## Mg2ZnO3, (001) film, ~13 Å thick ({100} of the parent cubic lattice), outermost Zn replaced by Hg
HLE17 results
theoretical energy band gap: 0.17 eV

## FePt2Au(11-20) surface [R-3m], film 6.9 angstroms in thickness
DFT-HSE06 results
theoretical energy band gap: 0.00 eV

## InAl2BAs4 [R3m], (11-20) surface, 9.8 Å film
HSE12 results
theoretical energy band gap: 1.24 eV

## KZrF5(001) surface [Immm], film 9.1 angstroms in thickness
DFT (LDA) results
theoretical energy band gap: 5.89 eV

## elemental rhodium(0001) surface [R-3m], film 19.6 angstroms in thickness
DFT-HSE06 results
theoretical energy band gap: 0.00 eV
experiment: bulk Rh (Fm-3m): band gap 0 eV (a metal, no gap)

## Sr4BiTe2Br(100) surface [I4/mmm], film 6.6 angstroms in thickness
HISS+SOC results
theoretical energy band gap: 1.81 eV

## silver thioaluminate(100) surface [Pna2_1], film 16.4 angstroms in thickness
DFT-HSE06 results
theoretical energy band gap: 2.87 eV
experiment: bulk AgAlS2 (chalcopyrite, I-42d): band gap 3.13 eV

## HfZrAsP(11-20) surface [P-6m2], film 7.4 angstroms in thickness
DFT-r2SCAN results
theoretical energy band gap: 0.00 eV

## Cd2SnGeP4 [I-4], (100) surface, 5.8 Å film
DFT-HSE06 results
theoretical energy band gap: 1.45 eV

## Nb3Mo13 [Pm-3m]
HISS results
theoretical energy band gap: 0.00 eV

## La3Pt3Ge(010) surface [P-1], film 10.9 angstroms in thickness
DFT-HSE06 results
theoretical energy band gap: 0.00 eV

## SrBiBS4(110) surface [C2/m], film 11.2 angstroms in thickness
HSE12 results
theoretical energy band gap: 3.15 eV

## Ba2CaTeO6, (110) film, roughly 12 Å in thickness, outermost O sites occupied by S
DFT-PBEsol results
theoretical energy band gap: 1.09 eV

## LaRh6In5(010) surface [Cmmm], film 20.4 angstroms in thickness
HISS results
theoretical energy band gap: 0.00 eV

## MgLaCu2, (10-10) film, roughly 8 Å in thickness, outermost Cu sites occupied by Au
DFT-HSE06 results
theoretical energy band gap: 0.00 eV

## BaPtAuBiSb [P21/m], (100) surface, 9.8 Å film
DFT-HSE06 results
theoretical energy band gap: 0.00 eV

## IrCo8 [I4/mmm]
DFT-HSE06 results
theoretical energy band gap: 0.00 eV

## Li2NiO3 [C2/m], (010) surface, 12.6 Å film
DFT-HSE06 results
remark: doubtful: differences from other cells or methods may come from unequal k-meshes, smearings or other settings
theoretical energy band gap: 1.31 eV

## Cr3Mn4(001) surface [I4/mmm], film 9.7 angstroms in thickness
HSEsol results
theoretical energy band gap: 0.00 eV

## CuAlSe2 [P42/m], (101) surface, 8.3 Å film
r²SCAN+D3(BJ) results
theoretical energy band gap: 2.20 eV
experiment: bulk CuAlSe2 (chalcopyrite, I-42d): band gap 2.71 eV

## Sr4CaCdN2Bi2 [P4/mmm]
DFT-HSE06 results
theoretical energy band gap: 0.15 eV

## Y2CN2O2 [P-3m1]
HSE12 results
theoretical energy band gap: 5.59 eV

## MgSc3Zn, (010) film, approximately 10 Å in thickness, {001}-oriented in the parent tetragonal frame, yttrium in place of the outermost scandium
DFT-HSE06 results
theoretical energy band gap: 0.00 eV

## SrMg2Ag(001) surface [Cmcm], film 4.2 angstroms in thickness
DFT-PBEsol results
theoretical energy band gap: 0.00 eV